Simulation summary

crystal; symmetry; system; measured; theory; remark; result
WAs2O7; P21/c; under biaxial strain of +1.6% in the (010) plane; -; LDA; -; "longest distance from As to its first shell of neighbours 2.351 Å; strain normal to the (010) plane -1.684 %"
Ta2O5; C2/m; uniaxial ε_[010] = +1.6%, ε_⊥ = 0; unstrained Ta2O5 (Amm2): band gap = 4.0 eV (powder, diffuse reflectance); HSE06@PBE; -; theoretical smallest direct gap 5.067 eV
tetragonal perovskite BaTiO3; -; -; -; PET-OMat-S (machine-learned potential); -; lowest optical phonon at the zone centre (negative if imaginary) -140.1 cm⁻¹
ordered PbS0.5Se0.5; Amm2; -; -; rev-vdW-DF2; -; hole mass (harmonic mean over directions) 0.215 m_e
HfTi5N6; C2/m; -0.8% uniaxial deformation along [100]; -; PBEsol; -; "density of states within about 0.4 eV of the Fermi level 0.395 states/eV per atom; energy relative to the unstrained cell 0.947 meV/atom; uniaxial stress, positive in tension -3.744 GPa"
ordered Ga0.75Al0.25P; Amm2; -; -; PW91; -; mean electron mass 0.23 m_e
ordered In0.25Ga0.75N; Amm2; -1.5% biaxial strain in (010), no Poisson relaxation; In0.25Ga0.75N (alloy, P63mc): band gap = 2.55 eV (film, 105 nm, 295 K, optical transmission); LDA; -; theoretical smallest direct gap 0.811 eV
TaMoS2Se2; P3m1; under biaxial strain of -1.5% in the (0001) plane; -; LDA; -; density of states within about 0.2 eV of the Fermi level 0.437 states/eV per atom
δ-TiN; -; -; -; PBEsol; -; "density of states within about 0.2 eV of the Fermi level 0.403 states/eV per atom; mean Fermi velocity 7.319 10⁵ m/s"
PtNi3; C2/m; +2% uniaxial deformation along [010]; -; MEAM (force field); -; volume 12.2 Å³/atom
ordered CdS0.875Se0.125; P3m1; +4.5% uniaxial deformation along [1-100]; -; Stillinger-Weber (force field); -; volume 25.8 Å³/atom
SiGe2N4; I-42d; -1.5% biaxial strain in (001), no Poisson relaxation; -; PET-OMat-S (machine-learned potential); -; "energy relative to the unstrained cell 7.251 meV/atom; mean in-plane stress, positive in tension -7.225 GPa"
Mg2LiNi3In2; P-4m2; -; -; optB88-vdW; -; density of states at the Fermi level 0.472 states/eV per atom
CaNiHg; Pnma; -; -; PBE; -; volume 21.0 Å³/atom
ScNbFe4; P-6m2; -; Sc0.5Nb0.5Fe2 (alloy, P63/mmc): saturation moment per atom = 0.1433 μB (4 K, magnetometry); r2SCAN; -; net moment 1.21 μB/atom
ordered In0.75Ga0.25Te0.25Se0.75; Pm; -; -; PET-MAD-S 1.6+D3(BJ) (machine-learned potential); -; lowest optical phonon at the zone centre (negative if imaginary) 38.61 cm⁻¹
MnCoPdNi; Pmmm; -0.5% biaxial strain in the (001) plane; -; MACE-MPA-0 (machine-learned potential); -; volume 12.8 Å³/atom
spinel MgIn2O4; Fd-3m; -; -; vdW-DF-cx; -; theoretical band gap 1.79 eV
Ta2Nb3N5; C2/m; at 2 GPa; -; r2SCAN; -; density of states within about 0.2 eV of the Fermi level 0.378 states/eV per atom
FeB-type TiSi; Pnma; -; -; LDA (VWN); -; density of states within about 0.2 eV of the Fermi level 0.301 states/eV per atom
CaSb2TiS6; R3; -; -; PBE; doubtful; hole mass (harmonic mean over directions) 0.599 m_e
MnFe2CoNi8; Pmm2; -0.8% biaxial strain in the (010) plane; -; PBE; -; "longest distance from Co to its first shell of neighbours 2.553 Å; strain normal to the (010) plane 0.837 %"
CsTlCl3; Fm-3m; +2% uniaxial deformation along [110]; unstrained CsTlCl3 (perovskite): optical gap = 2.5 eV (approximate value); r2SCAN; -; theoretical band gap 1.21 eV
K4ZnP2; R-3m; under biaxial strain of +1% in the (0001) plane; -; r2SCAN; -; "lowest optical phonon at the zone centre (negative if imaginary) 52.52 cm⁻¹; mean electronic relative permittivity 4.243; long-wavelength refractive index (mean over directions) 2.060"